Calculated properties

Task: estimate the DFT-PBE result for marcasite-type iron diselenide in Pnnm, orthorhombic (remark: doubtful).
Answer: calculated widest gap in the density of states around E_F 0.323 eV and calculated HOMO-LUMO energy gap ΔE_HL 0.323 eV
When it is measured, the band gap is 0.9 eV.

Q: What does DFT-HSE06 give for cobalt at the chromium position (Co_Cr) in rhombohedral chromic chloride in R-3, rhombohedral (substituted fraction x = 1/8)?
A: The calculated widest gap in the density of states around E_F is 3.481 eV, the calculated HOMO-LUMO energy gap ΔE_HL is 3.481 eV, the net spin magnetic moment per cell is 3 Bohr magnetons and the maximum site-projected spin moment is 3.002 Bohr magnetons.
As measured, undoped CrCl3 (R-3) has an optical gap of 1.76 eV (single crystal, low-temperature absorbance).

Task: estimate the BLYP result for a neutral nitrogen vacancy defect (Vac_N) (site 3 of 4) in α-trisilicon tetranitride in P31c, trigonal (simulation box of 28 atoms).
Answer: calculated widest gap in the density of states around E_F 1.310 eV and calculated HOMO-LUMO energy gap ΔE_HL 0.000 eV
In the lab, undoped Si3N4 (P31c) shows an optical gap of 5.6 eV (powder, diffuse reflectance edge).

Q: What does SCAN give for a neutral N vacancy (next to 6 Sc) in YSc2In2N5 in R3m (30-atom cell)?
A: The calculated widest gap in the density of states around E_F is 0.742 eV and the calculated HOMO-LUMO energy gap ΔE_HL is 0.000 eV.